{"compound": "π-SnS", "space_group": "P213", "method": "the study of doping limits (r2SCAN+rVV10, against HSE06's band edges)", "p-type Fermi-level pinning energy above the valence-band maximum [eV]": -0.05, "n-type Fermi-level limit below E_C [eV]": 0.48}
{"compound": "(331)-oriented CuZnAl surface", "space_group": "#216", "method": "DFT-r2SCAN", "specific surface energy [J m⁻²]": 1.1}
{"compound": "Sr2CdS3", "space_group": "#62", "method": "r2SCAN+rVV10", "net magnetic moment μ [Bohr magnetons per atom]": 0.0}
{"compound": "Sc4Ti15WN20", "space_group": "#83", "method": "DFT-r2SCAN", "G-modulus [GPa]": 188, "elastic modulus [GPa]": 461}
{"compound": "CsSc2ThAsTe3", "space_group": "#160", "method": "DFT-r2SCAN", "heat of formation [eV per atom]": -1.5}
{"compound": "MgSiN2", "space_group": "#26", "method": "DFT-HSE06", "min[E_CB2(k) − E_CB1(k)] for k near the CBM (HSE06, up to 5 eV) [eV]": 1.79}
{"compound": "LiBa2HgPSF2", "space_group": "#17", "method": "DFT-r2SCAN", "heat of formation [eV per atom]": -2.3}
{"compound": "BaMg(CO3)2", "space_group": "#166", "method": "DFT-r2SCAN", "theoretical E_gap [eV]": 4.7}
{"compound": "Ac2Al9", "space_group": "#139", "method": "DFT-r2SCAN", "G-modulus [GPa]": 27, "elastic modulus [GPa]": 73}
{"compound": "MgSb2O6", "space_group": "P42/mnm", "method": "DFT-r2SCAN", "volume [Å³ per atom]": 11, "expt.": "volume 10.97 Å³/atom (diffraction)"}
{"compound": "Al2GeO5", "space_group": "Pnma", "method": "DFT-r2SCAN", "mass density [g/cc]": 3.91, "decomposition energy (negative if stable) [meV per atom]": 31, "E_coh [eV per atom]": 5.89}
{"compound": "YNiSi", "space_group": "#109", "method": "DFT-PBEsol", "mass density [g/cc]": 5.52, "decomposition energy (negative if stable) [meV per atom]": 23, "DOS at the Fermi level [per eV per atom]": 0.68}
{"compound": "Na5TaWSe8", "space_group": "#5", "method": "r2SCAN+rVV10", "mass density [g/cc]": 4.45, "E_coh [eV per atom]": 3.89}
{"compound": "(010)-oriented wurtz-stannite Li2CdSnS4 surface", "method": "DFT-r2SCAN", "ionization energy [eV]": 6.3}
{"compound": "LaNi2Ir3", "space_group": "Cm", "method": "DFT-r2SCAN", "remark": "the magnetic order is undecided", "maximum local moment m_max [μB]": 0.37, "magnetisation μ_0M [T]": 0.12, "absolute spin polarisation at the Fermi level [%]": 18, "energy advantage of parallel spin alignment over the best alternative arrangement [meV per magnetic atom]": 1}
{"compound": "Zr4V4Ge3Si", "space_group": "#99", "method": "DFT-r2SCAN", "mass density [g/cc]": 6.65, "decomposition energy (negative if stable) [meV per atom]": 4, "E_coh [eV per atom]": 5.58, "DOS at the Fermi level [per eV per atom]": 0.35}
{"compound": "(10-12)-oriented KNbTe2 surface", "space_group": "#194", "method": "r2SCAN+rVV10", "specific surface energy [J m⁻²]": 0.5}
{"compound": "Nb4N5", "space_group": "#119", "method": "DFT-r2SCAN", "mass density [g/cc]": 7.74, "decomposition energy (negative if stable) [meV per atom]": 45, "E_coh [eV per atom]": 6.73, "DOS at the Fermi level [per eV per atom]": 0.26}
{"compound": "Hf3Sn2N2", "space_group": "P-3m1", "method": "DFT-r2SCAN", "volume [Å³ per atom]": 17}
{"compound": "ZnI2", "space_group": "P-3m1", "method": "r2SCAN+rVV10", "G-modulus [GPa]": 10, "elastic modulus [GPa]": 27}
{"compound": "K2Br", "space_group": "#194", "method": "r2SCAN+rVV10", "bulk modulus B_0 [GPa]": 8}
{"compound": "(101)-oriented ScCoGa surface", "space_group": "#62", "method": "DFT-r2SCAN", "remark": "on (101), next to Co and Sc", "final-state energy for N2 dissociation onto adjacent sites (r2SCAN) [eV]": -1.93}
{"compound": "Na8GdGa4AlGe6O24(BH4)2", "space_group": "#81", "method": "DFT-HSE06", "theoretical E_gap [eV]": 5.5}
{"compound": "(0001)-oriented Ti2Al2N surface", "space_group": "#164", "method": "DFT-PBEsol", "vacuum work function [eV]": 4.1}